HSE06 hybrid DFT predicts that C12H12N2O3S (space group P-1) has a computed electronic band gap of 2.5 eV. r2SCAN meta-GGA gives Ni$_4$PdSc (space group No. 216) a computed electronic band gap of 0.0 eV. HSE06 hybrid DFT predicts that As$_2$Fe$_2$NSr$_2$ (space group No. 12) has a computed electronic band gap of 1.2 eV. HSE06 hybrid DFT gives Rb5AgO2(CO3) (space group Pmm2) a computed electronic band gap of 2.5 eV. r2SCAN meta-GGA gives Ge$_4$La$_2$MgNi$_3$ (space group No. 115) a computed electronic band gap of 0.0 eV. HSE06 hybrid DFT gives CsRb2KAu4 (space group R-3m) a computed electronic band gap of 0.4 eV. HSE06 hybrid DFT gives NiPdPt$_2$ (space group No. 160) a computed electronic band gap of 0.0 eV. HSE06 hybrid DFT gives Co$_2$NbSn$_2$Ta (space group No. 6) a computed electronic band gap of 1.5 eV. HSE06 hybrid DFT predicts that AgBi$_2$O$_6$Ru (space group No. 146) has a computed electronic band gap of 1.7 eV. HSE06 hybrid DFT gives LiThF5 (space group I41/a) a computed electronic band gap of 9.4 eV. HSE06 hybrid DFT gives Hf2TiTe4 (space group C2/m) a computed electronic band gap of 0.0 eV. HSE06 hybrid DFT gives AgAsRb$_2$S$_4$ (space group No. 70) a computed electronic band gap of 2.7 eV. r2SCAN meta-GGA gives Cu$_5$In$_7$La (space group No. 44) a computed electronic band gap of 0.0 eV. HSE06 hybrid DFT gives PtSiSb (space group Pbca) a computed electronic band gap of 0.4 eV. GW (G0W0 from r2SCAN) predicts that CdSe$_8$Zn$_7$ (space group No. 216) has a computed electronic band gap of 2.5 eV. r2SCAN meta-GGA gives Ag$_4$Ba$_3$Zn$_4$ (space group No. 71) a computed electronic band gap of 0.0 eV. HSE06 hybrid DFT gives CuRbS$_3$Th (space group No. 63) a computed electronic band gap of 3.0 eV. HSE06 hybrid DFT gives BaVSe3 (space group Cmc21) a computed electronic band gap of 0.2 eV. HSE06 hybrid DFT gives Eu$_2$LaO$_6$Ta (space group No. 12) a computed electronic band gap of 2.0 eV. HSE06 hybrid DFT gives Ca$_2$O$_6$TiZr (space group No. 14) a computed electronic band gap of 4.6 eV. HSE06 hybrid DFT predicts that CaF$_6$Rh (space group No. 149) has a computed electronic band gap of 2.3 eV. HSE06 hybrid DFT predicts that AtGdSe (space group No. 59) has a computed electronic band gap of 2.8 eV. HSE06 hybrid DFT predicts that TlMgAlCl6 (space group P312) has a computed electronic band gap of 5.4 eV. HSE06 hybrid DFT gives Na$_4$S$_8$UY$_3$ (space group No. 166) a computed electronic band gap of 1.0 eV. HSE06 hybrid DFT predicts that CaI$_8$Li$_6$ (space group No. 225) has a computed electronic band gap of 5.2 eV. HSE06 hybrid DFT predicts that AgLaO$_8$S$_2$ (space group No. 2) has a computed electronic band gap of 6.0 eV. HSE06 hybrid DFT predicts that CrNb$_3$S$_6$ (space group No. 182) has a computed electronic band gap of 0.0 eV. HSE06 hybrid DFT gives Ba$_4$BrGaI$_2$ (space group No. 10) a computed electronic band gap of 0.0 eV. HSE06 hybrid DFT predicts that CdOsBr6 (space group C2/m) has a computed electronic band gap of 1.7 eV. HSE06 hybrid DFT predicts that AuF$_6$Rb (space group No. 166) has a computed electronic band gap of 4.5 eV. GW (G0W0 from r2SCAN) gives TlCl (thallium(I) chloride) (space group No. 63) a computed electronic band gap of 4.0 eV. Measurements on TlCl (Pm-3m) find a band gap of 3.2 eV (single crystal, luminescence excitation spectra). HSE06 hybrid DFT predicts that Sr6Ti3MoO14 (space group Pmm2) has a computed electronic band gap of 0.0 eV.